Simulation summary

When InGaSe$_2$Te (R3m) (at 2 GPa) is calculated with PBE+rVV10L, the average DOS within approximately ±0.2 eV of the Fermi level is 0.261 states/eV per atom.
We ran PBEsol on VGe$_3$ (Pm-3n) ([111] axis strained uniaxially by +0.8%) and found that its average DOS within approximately ±0.2 eV of the Fermi level is 0.578 states/eV per atom, its electron spin polarization in an energy window around E$_F$ is -37.07 %, its largest atomic spin magnetic moment is 1.409 Bohr magnetons, its strain energy per atom is 0.000 meV atom⁻¹ and its uniaxial stress (tension positive) is -0.022 GPa.
When L10 PdFe is calculated with r²SCAN, the average DOS within approximately ±0.2 eV of the Fermi level is 0.617 states/eV per atom, the Fermi-surface average of v$_F$ is 5.053 10⁵ m/s, the electron spin polarization in an energy window around E$_F$ is -59.58 % and the largest atomic spin magnetic moment is 3.232 Bohr magnetons. In experiments on it, the ordered moment is 3.01 μB (for Fe, extrapolated from room temperature to 0 K, by neutron diffraction).
We ran PBE on LaCoO$_3$ (Imma) ((010) biaxial strain, ε$_∥$ = -4.5%, ε$_⊥$ = 0) and found that its average DOS within approximately ±0.2 eV of the Fermi level is 0.350 states/eV per atom and its largest atomic spin magnetic moment is 0.007 Bohr magnetons.